| Compound | expt. | Theory | Cell volume per atom [Å^3/atom] |
|---|---|---|---|
| triphylite (lithium ferrophosphate) | volume 10.41 Å³/atom (diffraction) | rVV10 | 10.6 |
| sigma-phase Ta$_2$Al | - | RPBE | 17.5 |